{"compound": "tetragonal FeLaMg2Ba", "space_group": "P4/mmm", "method": "N12-SX", "density of states within about 0.2 eV of the Fermi level [states/eV per atom]": 0.486}
{"compound": "orthorhombic Al3P2As", "space_group": "Immm", "method": "HSE06 hybrid DFT", "density of states within about 0.2 eV of the Fermi level [states/eV per atom]": 0.233}
{"compound": "tetragonal Cu5FeV2", "space_group": "P-4m2", "method": "DFT (PBEsol)", "remark": "doubtful: the average over energy may be far from the value at the Fermi level itself, and can even change the other way", "density of states within about 0.2 eV of the Fermi level [states/eV per atom]": 0.808}
{"compound": "C15 Co2Nb", "space_group": "Fd-3m", "method": "r2SCAN meta-GGA", "density of states within about 0.2 eV of the Fermi level [states/eV per atom]": 1.470}
{"compound": "CsEuTe2", "space_group": "P63/mmc", "system": "-1.2% uniaxial strain along [0001]", "method": "r2SCAN meta-GGA", "density of states within about 0.2 eV of the Fermi level [states/eV per atom]": 0.774, "spin polarisation near the Fermi level [%]": 77.96, "largest spin moment on one atom [μB]": 6.288, "energy relative to the unstrained cell [meV/atom]": 0.594, "uniaxial stress, positive in tension [GPa]": -0.332}
{"compound": "hexagonal In2Lu", "space_group": "P6/mmm", "method": "HSE06 hybrid DFT", "density of states within about 0.2 eV of the Fermi level [states/eV per atom]": 0.345, "mean Fermi velocity [10⁵ m/s]": 7.083}
{"compound": "trigonal WNbCr2N4", "space_group": "P3m1", "system": "biaxial ε∥ = +0.8%, (0001) plane", "method": "DFT (PBEsol)", "density of states within about 0.2 eV of the Fermi level [states/eV per atom]": 0.427, "energy relative to the unstrained cell [meV/atom]": 2.123, "mean in-plane stress, positive in tension [GPa]": 4.080}
{"compound": "hexagonal Al3Ir2", "space_group": "P63/mmc", "system": "at 6 GPa", "method": "LAK", "density of states within about 0.2 eV of the Fermi level [states/eV per atom]": 0.318}
{"compound": "monoclinic MnAu2SiS3Te", "space_group": "Cm", "method": "DFT (PBEsol)", "density of states within about 0.2 eV of the Fermi level [states/eV per atom]": 0.059, "spin polarisation near the Fermi level [%]": 3.16, "largest spin moment on one atom [μB]": 3.997}
{"compound": "Sc2Bi2TeSe", "space_group": "P4mm", "system": "+2% biaxial strain in the (100) plane, other dimensions held", "method": "r2SCAN meta-GGA", "density of states within about 0.2 eV of the Fermi level [states/eV per atom]": 0.127, "energy relative to the unstrained cell [meV/atom]": 7.340, "mean in-plane stress, positive in tension [GPa]": 2.182}
{"compound": "orthorhombic NiRh5", "space_group": "Cmmm", "system": "lattice fixed to that of Rh5Pt", "method": "r2SCAN meta-GGA", "density of states within about 0.2 eV of the Fermi level [states/eV per atom]": 1.232, "spin polarisation near the Fermi level [%]": -4.74, "shear modulus (Hill average) [GPa]": 115.2, "Young's modulus (Hill average) [GPa]": 289.9, "largest spin moment on one atom [μB]": 1.027, "Poisson's ratio (Hill average)": 0.258}
{"compound": "hexagonal HfPo", "space_group": "P63/mmc", "method": "DFT (PBEsol)", "density of states within about 0.2 eV of the Fermi level [states/eV per atom]": 0.474, "mean Fermi velocity [10⁵ m/s]": 2.386, "shear modulus (Hill average) [GPa]": 57.67, "Young's modulus (Hill average) [GPa]": 142.2, "elastic constant C11 [GPa]": 147.7, "elastic constant C12 [GPa]": 44.01}
{"compound": "rhombohedral Ni", "space_group": "R-3m", "method": "MS-B86bl", "density of states within about 0.2 eV of the Fermi level [states/eV per atom]": 0.930, "mean Fermi velocity [10⁵ m/s]": 3.347, "spin polarisation near the Fermi level [%]": -66.46, "largest spin moment on one atom [μB]": 0.809, "experimental value": "Ni (Fm-3m): ordered moment 0.6 μB (for Ni, reduced to saturation at 0 K)"}
{"compound": "trigonal HfTa2S2Se4", "space_group": "P3m1", "method": "r²SCAN+rVV10", "density of states within about 0.2 eV of the Fermi level [states/eV per atom]": 0.585}
{"compound": "cubic InS", "space_group": "Pm-3m", "method": "DFT (PBEsol)", "density of states within about 0.2 eV of the Fermi level [states/eV per atom]": 0.234, "mean Fermi velocity [10⁵ m/s]": 11.24}
{"compound": "tetragonal CoRu3WSi5", "space_group": "P4mm", "method": "DFT-LDA", "density of states within about 0.2 eV of the Fermi level [states/eV per atom]": 0.478}
{"compound": "tetragonal InCoTiSc", "space_group": "P4mm", "method": "PBEsol+SOC", "density of states within about 0.2 eV of the Fermi level [states/eV per atom]": 1.084}
{"compound": "cubic CoIrHfSc", "space_group": "F-43m", "system": "biaxial ε∥ = +2%, (110) plane", "method": "HSE06 hybrid DFT", "density of states within about 0.2 eV of the Fermi level [states/eV per atom]": 0.217, "spin polarisation near the Fermi level [%]": 61.01, "largest spin moment on one atom [μB]": 1.688}
{"compound": "γ-MoC", "system": "+2% strain along [1-100], no Poisson relaxation", "method": "r2SCAN meta-GGA", "density of states within about 0.2 eV of the Fermi level [states/eV per atom]": 0.203, "mean Fermi velocity [10⁵ m/s]": 5.706, "energy relative to the unstrained cell [meV/atom]": 8.185, "uniaxial stress, positive in tension [GPa]": 12.37}
{"compound": "orthorhombic CSi4", "space_group": "Imm2", "system": "biaxial ε∥ = +1.5%, (001) plane", "method": "GFN1-xTB (tight binding)", "remark": "doubtful: the k-mesh, or the interpolation on it, may be too coarse", "density of states within about 0.2 eV of the Fermi level [states/eV per atom]": 0.050}
{"compound": "L12 Rh3V", "system": "biaxial ε∥ = -1.6%, (001) plane", "method": "DFT (PBEsol)", "remark": "doubtful: the average over energy may be far from the value at the Fermi level itself, and can even change the other way", "density of states within about 0.2 eV of the Fermi level [states/eV per atom]": 0.587}
{"compound": "trigonal Al6Ag2CoRu", "space_group": "P3m1", "system": "lattice fixed to that of RuCoCu2Al6", "method": "r2SCAN meta-GGA", "density of states within about 0.2 eV of the Fermi level [states/eV per atom]": 0.304, "shear modulus (Hill average) [GPa]": 87.31, "Young's modulus (Hill average) [GPa]": 226.4, "elastic constant C11 [GPa]": 294.6, "elastic constant C12 [GPa]": 132.7, "elastic constant C13 [GPa]": 112.7}
{"compound": "monoclinic V3CrP4", "space_group": "Pm", "system": "+2% biaxial (001) strain at constant perpendicular cell length", "method": "HSE06 hybrid DFT", "density of states within about 0.2 eV of the Fermi level [states/eV per atom]": 0.422, "energy relative to the unstrained cell [meV/atom]": 11.77, "mean in-plane stress, positive in tension [GPa]": 6.937}
{"compound": "MgGe2", "space_group": "I4/mmm", "method": "LDA (VWN)", "density of states within about 0.2 eV of the Fermi level [states/eV per atom]": 0.443, "mean Fermi velocity [10⁵ m/s]": 11.17}
{"compound": "hexagonal NiCo3", "space_group": "P63/mmc", "system": "at 8 GPa", "method": "DFT-LDA", "density of states within about 0.2 eV of the Fermi level [states/eV per atom]": 0.705, "spin polarisation near the Fermi level [%]": -50.98, "largest spin moment on one atom [μB]": 1.553}
{"compound": "tetragonal NiTe", "space_group": "I4/m", "method": "r²SCAN+SOC", "density of states within about 0.2 eV of the Fermi level [states/eV per atom]": 0.646}
{"compound": "monoclinic ordered Rb0.5Li0.5O3", "space_group": "C2/m", "method": "DFT (PBEsol)", "density of states within about 0.2 eV of the Fermi level [states/eV per atom]": 1.341}
{"compound": "tetragonal CuZrMg2", "space_group": "I4/mmm", "method": "r2SCAN meta-GGA", "density of states within about 0.2 eV of the Fermi level [states/eV per atom]": 0.449}
{"compound": "hexagonal Co3Mn", "space_group": "P-6m2", "system": "lattice fixed to that of WCo3", "method": "HSE06 hybrid DFT", "density of states within about 0.2 eV of the Fermi level [states/eV per atom]": 0.176, "spin polarisation near the Fermi level [%]": 28.47, "largest spin moment on one atom [μB]": 3.912, "experimental value": "unstrained Co0.75Mn0.25 (alloy, Fm-3m): ordered moment 0.6 μB (for Co, average moment)"}
{"compound": "monoclinic PtTaS2Se2", "space_group": "Cm", "method": "BEEF-vdW", "density of states within about 0.2 eV of the Fermi level [states/eV per atom]": 0.575}
{"compound": "monoclinic Co2Ta2Hf3", "space_group": "C2/m", "method": "r2SCAN meta-GGA", "density of states within about 0.2 eV of the Fermi level [states/eV per atom]": 0.751}
{"compound": "CO", "space_group": "F-43m", "method": "optPBE-vdW", "density of states within about 0.2 eV of the Fermi level [states/eV per atom]": 0.261, "mean Fermi velocity [10⁵ m/s]": 3.746, "energy relative to the P213 structure [meV/atom]": 2583}